## orthorhombic Nb5Ga13 (Cmmm, orthorhombic)
PET-OMAD-S (machine-learned potential) results
volume: 15.7 Å^3/atom
expt.: volume 15.99 Å³/atom (diffraction)

## trigonal Ga5AlAs6 (P3m1, trigonal)
DFT (PBE) results
calculated bandgap: 0.32 eV

## L21 Ru2FeSi
r2SCAN meta-GGA results
remark: without LO-TO splitting
highest phonon wavenumber at q = 0 (without LO–TO splitting): 301 cm-1

## cubic Ba2ZrTiO6 (Fm-3m, cubic), uniaxial [110] strain of +1.5%
DFT (PBE) results
volume: 14.1 Å^3/atom

## tetragonal ZrMoS5 (I4mm, tetragonal)
r2SCAN meta-GGA results
electronic density of states near the Fermi level (within about 0.2 eV): 0.478 states/eV per atom

## monoclinic Si8C7Ge (Pm, monoclinic)
DFT (PBEsol) results
remark: doubtful: it includes the strain energy of another functional's geometry
formation energy: -0.01 eV per atom

## monoclinic Pb2HfRuO6 (C2/m, monoclinic)
MACE-MPA-0 (machine-learned potential) results
formation energy: -1.92 eV per atom

## orthorhombic ZrTa2TiSi4 (Pmmm, orthorhombic), external pressure of 1.5 GPa
DFT (PBEsol) results
calculated bandgap: 0.00 eV